First-principles data

Crystal & Symmetry & System & Functional & Remark & Result & experimental value \\
\hline
orthorhombic LiB$_4$CN$_3$ & Cmcm, no. 63 & - & r²SCAN & - & average volume per atom 9.5 A^3/atom & - \\
rhombohedral VCr$_2$ScS$_6$ & R-3, no. 148 & - & r2SCAN+rVV10 & - & maximum atomic magnetic moment μ$_{max}$ 2.76 Bohr magnetons; net magnetization 0.51 T; ferromagnetic stabilization energy relative to the lowest competing magnetic order 8 meV per magnetic atom & - \\
monoclinic Li$_4$KBr$_5$ & P2$_1$, no. 4 & - & r2SCAN+rVV10 & - & average volume per atom 27.6 A^3/atom & - \\
tetragonal Ga$_2$Gd & P4$_2$/mmc, no. 131 & - & r²SCAN & - & magnetic moment per atom 0.02 μB per atom & - \\
AgBiSBr2 & Cmcm & - & optB86b-vdW & - & ρ$_{calc}$ 6.52 g/cm3; ΔE vs. competing phases -8 meV/atom & - \\
tetragonal CdEu$_2$Li & I4/mmm, no. 139 & - & r²SCAN & - & maximum atomic magnetic moment μ$_{max}$ 7.02 Bohr magnetons; net magnetization 0.00 T; Fermi-level spin polarization magnitude 0.0 %; ferromagnetic stabilization energy relative to the lowest competing magnetic order -31 meV per magnetic atom & - \\
monoclinic KNaN$_2$O$_6$ & Cc, no. 9 & - & r2SCANh & - & computed bandgap energy 5.00 eV & - \\
hexagonal Ir$_8$Os$_3$Lu$_5$B$_2$ & P-6m2, no. 187 & - & r²SCAN & - & computed bandgap energy 0.00 eV & - \\
monoclinic FeLaAs$_2$ & P2$_1$/m, no. 11 & - & r²SCAN & the magnetic order is undecided & magnetic moment per atom 0.76 μB per atom & - \\
monoclinic PbBaP$_2$Se$_6$ & Pc, no. 7 & - & r2SCAN+rVV10 & - & average volume per atom 27.5 A^3/atom & - \\
cubic AuRbTe & P2$_1$3, no. 198 & - & r2SCAN+rVV10 & - & average volume per atom 33.8 A^3/atom & AuRbTe (P63/mmc): volume = 32.81 Å³/atom (diffraction) \\
KNi2F8 & P-1 & - & Slack's formula on r2SCAN+rVV10's elastic constants & - & lattice thermal conductivity at 300 K from the Slack model 1.4 W/m-K & - \\
orthorhombic BiRh$_3$Mg$_2$ & Immm, no. 71 & - & r²SCAN & - & computed bandgap energy 0.00 eV & - \\
cubic Tl$_2$SiF$_6$ & Fm-3m, no. 225 & - & r2SCAN+rVV10 & without LO-TO splitting & maximum zone-center phonon frequency (no LO-TO splitting) 715 cm^-1 & highest zone-centre phonon = 690 cm⁻¹ (powder, ATR infrared spectroscopy) \\
cubic ScFeF$_6$ & Fm-3m, no. 225 & - & HSE06 & - & computed smallest direct gap 5.72 eV; ρ$_{calc}$ 2.90 g/cm3 & - \\
tetragonal AlW$_3$ & P4/mmm, no. 123 & - & GGA-PBE & - & magnetic moment per atom 0.00 μB per atom & - \\
W2TcBe3 & P63/mmc & - & r²SCAN & - & compression modulus 237 GPa & - \\
monoclinic SnOHBr & C2/m, no. 12 & - & r2SCAN+rVV10 & - & ρ$_{calc}$ 4.88 g/cm3; E$_{coh}$ per atom 3.61 eV atom⁻¹ & - \\
hexagonal Pt$_2$RhBa$_3$As$_3$ & P-62m, no. 189 & - & r²SCAN & - & ρ$_{calc}$ 8.06 g/cm3; E$_{coh}$ per atom 4.55 eV atom⁻¹; density of states at the Fermi energy 0.98 per eV per atom & - \\
anti-CdCl2-type Cs$_2$O & - & - & an optimally tuned hybrid with spin-orbit coupling & - & computed bandgap energy 2.63 eV & band gap = 2.0 eV (n-type) \\
CsCl-type TiN & Pm-3m & - & GGA-PBE & - & ρ$_{calc}$ 5.61 g/cm3; ΔE vs. competing phases 902 meV/atom; E$_{coh}$ per atom 6.09 eV atom⁻¹; density of states at the Fermi energy 0.72 per eV per atom & TiN (Fm-3m): cohesive energy = 6.61 eV per atom; TiN (face-centred cubic, Fm-3m): density = 5.4 g/cm³ (298 K) \\
monoclinic V$_3$MgO$_4$ & C2/m, no. 12 & element: V & PBEsol+U+V (U and V by linear response) & - & maximum local magnetic moment (PBEsol+U+V) 2.25 Bohr magnetons & - \\
PbSb2O6-type SrSb2O6 & P-31m & - & HSE06 & - & computed bandgap energy 4.83 eV & band gap = 5.0 eV (powder, optical) \\
tetragonal NbLaO$_4$ & I4$_1$/a, no. 88 & - & r2SCAN+rVV10 & - & formation enthalpy -3.47 eV atom⁻¹ & - \\
tetragonal Mn$_2$ZnO$_4$ & I4$_1$/amd, no. 141 & - & HSE06 & - & computed smallest direct gap 3.18 eV; ρ$_{calc}$ 5.25 g/cm3 & band gap = 1.7 eV (spinel, p-type), density = 5.252 g/cm³ (hetaerolite, X-ray density) \\
NaGaH8 & I-4 & - & r²SCAN & - & magnetic moment per atom 0.00 μB per atom & - \\
monoclinic CrCo$_3$AgSe$_5$ & Cm, no. 8 & - & r²SCAN & - & average volume per atom 22.1 A^3/atom & - \\
monoclinic AlSbO$_4$ & P2$_1$/c, no. 14 & - & GGA-PBE & - & ρ$_{calc}$ 5.52 g/cm3; ΔE vs. competing phases 8 meV/atom; E$_{coh}$ per atom 5.13 eV atom⁻¹ & - \\
orthorhombic SrBa$_2$Si$_3$O$_9$ & Cmc2$_1$, no. 36 & - & r²SCAN & - & ρ$_{calc}$ 4.20 g/cm3; ΔE vs. competing phases 42 meV/atom; E$_{coh}$ per atom 6.24 eV atom⁻¹ & - \\
tetragonal Hg$_4$PtNi & P4/mmm, no. 123 & - & r²SCAN & - & ρ$_{calc}$ 13.94 g/cm3; ΔE vs. competing phases 105 meV/atom; E$_{coh}$ per atom 2.05 eV atom⁻¹; density of states at the Fermi energy 0.40 per eV per atom & - \\
rhombohedral Au$_3$K$_2$CsAs$_2$ & R-3m, no. 166 & - & HSE06 & - & computed bandgap energy 1.63 eV & - \\
rhombohedral AuLu$_2$S$_2$F$_3$ & R-3m, no. 166 & - & HSE06 & - & formation enthalpy -2.75 eV atom⁻¹ & - \\